Calculated properties

Y2PdGeSi (C2/m); DFT (r2SCAN); mean Y Bader volume: 16.2 Å3; mean Pd Bader volume: 21.9 Å3; mean Ge Bader volume: 28.3 Å3; mean Si Bader volume: 19.1 Å3
Ga2S3 (C2/m); r2SCAN+rVV10; formation energy from the elements: -0.8 eV/atom [experiment: Ga2S3 (Cc): formation enthalpy = -1.07 eV/atom (298 K, thermochemical tables)]